DFT results

TaWSe4 (P-6m2) by r2SCAN+rVV10 → length of lattice vector a 3.382 Å, lattice parameter c 13.05 Å
Co2Al (Cmmm) by PBEsol → length of lattice vector a 3.977 Å, length of lattice vector b 12.00 Å, lattice parameter c 2.771 Å, ρ_calc 7.273 g/cc, average nearest-neighbor distance ⟨d_NN⟩ 2.418 Å, minimum nearest-neighbour distance 2.416 Å
Ni2CuAl4 (I4/mmm) by r2SCAN → length of lattice vector a 2.763 Å, lattice parameter c 24.42 Å, ρ_calc 5.146 g/cc, average nearest-neighbor distance ⟨d_NN⟩ 2.530 Å, avg. distance from Cu to its 14 NNs 2.620 Å
Tl2ReCl6 (Fm-3m), Te dopant on a Cl site (Te_{Cl}), 1/24 substitution by r2SCAN (remark: not the ground state) → length of lattice vector a 9.944 Å, average distance from the dopant atom to the nearest neighboring atom 2.544 Å, ΔV/V (per-atom volumes) 1.395 %
In6N2P3As (P3m1), Ge substituting for P (site 1 of 3), 1 in 9 by r2SCAN → length of lattice vector a 3.977 Å, lattice parameter c 19.87 Å, mean dopant-site bond length (CN = 4) 2.557 Å, ΔV/V (per-atom volumes) 0.467 %
CsIn5S8 (C2/m), Cl dopant on a S site (Cl_{S}) (site 3 of 4), x_Cl = 6.25% by r2SCAN → length of lattice vector a 19.31 Å, length of lattice vector b 3.885 Å, lattice parameter c 9.479 Å, mean dopant-site bond length (CN = 3) 2.828 Å, ΔV/V (per-atom volumes) 1.309 %
BaMgAl2 (C2/m) by r2SCAN → length of lattice vector a 8.152 Å, length of lattice vector b 4.709 Å, lattice parameter c 6.783 Å, ρ_calc 3.001 g/cc, average nearest-neighbor distance ⟨d_NN⟩ 3.012 Å, avg. distance from Mg to its 6 NNs 2.799 Å
LiSrP (P4/nmm) by r2SCAN → length of lattice vector a 4.372 Å, lattice parameter c 6.829 Å
Mg5NiZn4 (P4/mmm) by r2SCAN → length of lattice vector a 3.176 Å, lattice parameter c 16.29 Å, ρ_calc 4.464 g/cc, average nearest-neighbor distance ⟨d_NN⟩ 2.755 Å, minimum nearest-neighbour distance 2.654 Å
BaGe2 (barium digermanide) (P6/mmm) by r2SCAN (remark: doubtful: the k-mesh, or the interpolation on it, may be too coarse) → length of lattice vector a 4.473 Å, lattice parameter c 4.908 Å, avg. distance from Ge to its 3 NNs 2.582 Å
BaPdSi3 (I4mm), Sn dopant on a Si site (Sn_{Si}) (5-fold site), 1/15 substitution by r2SCAN → length of lattice vector a 4.458 Å, lattice parameter c 10.28 Å, mean dopant-site bond length (CN = 5) 2.831 Å, ΔV/V (per-atom volumes) 2.425 %
NiCuSb2 (P-3m1) by r2SCAN → length of lattice vector a 4.063 Å, lattice parameter c 5.109 Å, ρ_calc 8.316 g/cc, average nearest-neighbor distance ⟨d_NN⟩ 2.584 Å, minimum nearest-neighbour distance 2.554 Å; vs experiment: a = 4.051, c = 5.138 Å (diffraction)
β-beryllium oxide, Cd dopant on a Be site (Cd_{Be}), 1/32 substitution by HSE06 → length of lattice vector a 4.648 Å, lattice parameter c 2.709 Å, mean dopant-site bond length (CN = 4) 2.055 Å, ΔV/V (per-atom volumes) 3.399 %
NbTe4 (niobium tetratelluride) (C2/c), Bi dopant on a Nb site (Bi_{Nb}), 1/6 substitution by PBEsol → length of lattice vector a 9.188 Å, length of lattice vector b 9.217 Å, lattice parameter c 6.974 Å, mean dopant-site bond length (CN = 8) 3.133 Å, ΔV/V (per-atom volumes) 3.083 %
Rb2H2SeO2Cl4 (Cmc21), S dopant on an O site (S_{O}) (3-fold site), 1/8 substitution by r2SCAN → length of lattice vector a 10.44 Å, length of lattice vector b 9.969 Å, lattice parameter c 9.486 Å, average distance from the dopant atom to the nearest neighboring atom 2.047 Å, ΔV/V (per-atom volumes) 2.513 %
Zr3TiN4 (I4/mmm), Hf dopant on a Zr site (Hf_{Zr}) (site 1 of 2), x_Hf = 8.33% by r2SCAN → length of lattice vector a 4.514 Å, lattice parameter c 9.013 Å, mean dopant-site bond length (CN = 6) 2.226 Å, ΔV/V (per-atom volumes) -0.239 %